First-principles data

- C₁₂H₁₂Cl₂N₂O₄S (P1̄): r2SCAN+rVV10 shifted to the HSE06 gap n∞ 1.79, optical dielectric constant 3.22, real refractive index (589 nm) 1.84, optical birefringence (λ → ∞) 0.290, birefringence (λ = 589 nm) 0.334, Abbe value 23
- Ni₃Cs₂Se₄ (Fmmm): r2SCAN+rVV10 elastic shear modulus 13.9 GPa, Young's modulus E 35.8 GPa, Poisson's ratio ν 0.29, crystal density 5.38 g/cm³, K 23.7 GPa, universal anisotropic index 1.4
- BaMg4Au4 (P42/nmc): r²SCAN reflectance at a wavelength of 450 nm 65 %, reflectance at a wavelength of 550 nm 70 %, reflectance at a wavelength of 633 nm 73 %, reflectance at a wavelength of 650 nm 73 %
- Ru2ZnSi (Fm-3m): r²SCAN imaginary part of the interband dielectric function at 3 eV 16, imaginary part of the interband dielectric function at 5 eV 8.2
- In₃Zr₂Mg (Cmmm): r²SCAN nearest-neighbour spacing d(In–In) 3.04 Å, shortest Zr–In distance 3.07 Å, shortest Mg–In distance 3.08 Å
- Cu₇Ni₅ (C2/m): r²SCAN Ni 3d PDOS at EF (states/eV/Ni atom) 1.21, Cu 3d PDOS at EF (states/eV/Cu atom) 0.15
- AlIn₂MgLa (I4̄m2): r²SCAN nearest-neighbour spacing d(In–In) 2.77 Å, shortest In–Al distance 2.81 Å, shortest Mg–In distance 2.81 Å, shortest La–In distance 3.51 Å
- Ba2Zn3In4Sn (P-4m2): r²SCAN color coordinate L* 81, CIELAB a* 0.00, colour coordinate b* -2, chroma (C*ab) 2
- K2B6H6 (Fm-3m): r2SCAN + spin-orbit coupling electronic band gap at the r2SCAN+SOC level 5.32 eV
- RbBa2ReO6 (P21/c): r2SCAN shifted to the HSE06 gap refractive index at 589 nm at 7° to the c axis 2.14, refractive index nb at 589 nm 2.17, refractive index at 589 nm nearly parallel to a* 2.17
- SnGa₄Sb₂Se (I4̄2m): r2SCAN+rVV10 elastic modulus c11 82.1 GPa, elastic modulus c12 40.6 GPa, elastic modulus c13 38.3 GPa, elastic modulus c33 81.4 GPa, elastic modulus c44 39.6 GPa, elastic modulus c66 42.1 GPa
- PdZr2Se6 (C2/m): r2SCAN+rVV10 Re(ε) at 633 nm 8.3, Im(ε) at 633 nm 8.8
- CoICl (Pna2₁): r2SCAN+U+rVV10 mean Co spin magnetic moment including the spin polarization it induces 3 μB
- Ni₆Sc₂Si (C2/m): r²SCAN shortest Ni–Si distance 2.23 Å, shortest Sc–Ni distance 2.65 Å
- GaAcF₆ (R3̄m): r²SCAN K0 111 GPa
- Pd₃Se (Cmcm): r²SCAN imaginary part of the interband dielectric function at 0.5 eV 84, imaginary part of the interband dielectric function at 0.75 eV 47, imaginary part of the interband dielectric function at 1 eV 39, imaginary part of the interband dielectric function at 1.25 eV 30, imaginary part of the interband dielectric function at 1.5 eV 22, imaginary part of the interband dielectric function at 2 eV 20
- Mo₆Ta (C2/m): r²SCAN E_form -0.08 eV/atom
- orthorhombic langbeinite-type Tl₂Cd₂S₃O₁₂: r²SCAN mean atomic volume 14.7 Å^3/atom; vs experiment: volume = 14.63 Å³/atom (85 K, diffraction)
- MgMn2I6 (C2/m): r2SCAN+U+rVV10 in-plane electron mass 0.99 m_0, n-type DOS effective mass 3.7 m_0, Nc at room temperature 1.8e+20 cm^-3, energy difference from the first conduction band to the next with the same spin 0.19 eV, hole mass 1.2 m_0, in-plane effective mass of holes 0.82 m_0
- In₃Zr₂Hf (Cmmm): r²SCAN In 5p orbital occupancy per atom 2.3, mean energy of the filled indium 5p states measured from the Fermi level -2.92 eV
- Nb9O21(AsO4) (C2): r2SCAN shifted to the HSE06 gap n∞ 2.16, optical dielectric constant 4.68, real refractive index (589 nm) 2.24, optical birefringence (λ → ∞) 0.032, birefringence (λ = 589 nm) 0.033, Abbe value 21
- Al₂Si₂O₉H₄ (P1): r2SCAN+rVV10 ⟨V_Bader⟩(Al) 3.2 Å^3, ⟨V_Bader⟩(H) 2.3 Å^3, ⟨V_Bader⟩(Si) 2.7 Å^3, ⟨V_Bader⟩(O) 15.5 Å^3
- VNpKBr₆ (P3̄1c): r2SCAN+U+rVV10 magnitude of ms(Np) with SOC 3.63 μB, magnitude of ms(V) with SOC 2.59 μB
- C10H14ClNO3 (P21): r2SCAN+rVV10 average net Bader charge per C atom 0.27 e, average net Bader charge per H atom 0.20 e, average net Bader charge per O atom -1.20 e, average net Bader charge per N atom -1.15 e, average net Bader charge per Cl atom -0.75 e